DFT results

| crystal | symmetry | case | measured | method | remark | volume [Å³ per atom] |
|---|---|---|---|---|---|---|
| Al$_{3}$InNb$_{12}$ | Pmmm | +1.5% [010] uniaxial strain | - | DFT-PBEsol | - | 17.4 |
| SnSi$_{4}$C$_{5}$ | R3m | - | - | PET-OMat-S (machine-learned potential) | - | 11.6 |
| Hf6ZnBi2 | P-62m | - | - | DFT-PBEsol | - | 21.4 |
| ZnAt$_{2}$ | I-42d | - | - | HISS | - | 41.9 |
| Ge$_{6}$Se$_{5}$Te | C2/m | at 0.5 gigapascals | - | DFT-PBEsol | - | 22.0 |
| In$_{4}$B$_{2}$N$_{4}$AsP | Cm | - | - | PET-OMat-S (machine-learned potential) | - | 14.9 |
| PbHg2ZnSe4 | Pm | - | - | DFT-PBEsol | - | 29.1 |
| InAu$_{2}$Fe | Pmmm | - | - | DFT-PBEsol | - | 16.5 |
| Ga$_{2}$AlZn$_{3}$Hf | C2/m | C2/m ordering, 33% unlike pairs | - | DFT-PBEsol | - | 17.5 |
| TaNa$_{3}$F$_{8}$ | C2/c | -2% isotropic strain within the (100) plane | unstrained TaNa3F8 (C2/c): volume = 12.42 Å³/atom (diffraction) | DFT-PBEsol | - | 12.1 |
| Cr$_{2}$TiHf$_{3}$Si$_{4}$ | Amm2 | +1% [100] uniaxial strain | - | DFT-HSE06 | - | 15.5 |
| Cd4Cu2S5O | C2/m | at 10 GPa | - | DFT-r2SCAN | - | 16.5 |
| Mn2Co3GaS8 | R-3m | - | - | DFT-PBEsol | not the ground state | 15.8 |
| HfBa$_{2}$O$_{4}$ | I4/mmm | - | - | DFT-r2SCAN | - | 16.6 |
| 2H-NbSe$_{2}$ | - | -1% [11-20] uniaxial strain | unstrained NbSe2 (P63/mmc): volume = 21.44 Å³/atom (diffraction) | rVV10 | - | 22.9 |
| wurtzite CdSe | - | - | volume = 28.05 Å³/atom (diffraction) | DFT (LDA) | - | 27.8 |
| Fe$_{3}$YCa$_{2}$O$_{8}$ | P4/mmm | - | - | PET-OMat-S (machine-learned potential) | - | 12.6 |
| Pd$_{3}$Cu$_{5}$Co | Imm2 | - | - | DFT-PBEsol | - | 12.5 |
| In2Al4As5Bi | P3m1 | -2.25% biaxial strain in the (0001) plane | - | OFR2 | - | 25.0 |
| Ba3Zn2Sn4 | C2/m | - | - | SevenNet-l3i5 (machine-learned potential) | - | 33.6 |
| C14 Cr$_{2}$Ti | P6$_{3}$/mmc | - | volume = 14.05 Å³/atom (diffraction) | DFT-HSE06 | - | 13.0 |
| AlNi$_{2}$Cr | Fm-3m | - | - | DFT-r2SCAN | - | 12.1 |
| GaNb$_{3}$C$_{2}$ | P6$_{3}$/mmc | - | - | HSE03 | - | 13.2 |
| PtNi | Amm2 | -0.5% [001] uniaxial strain | - | DFT-PBEsol | - | 12.9 |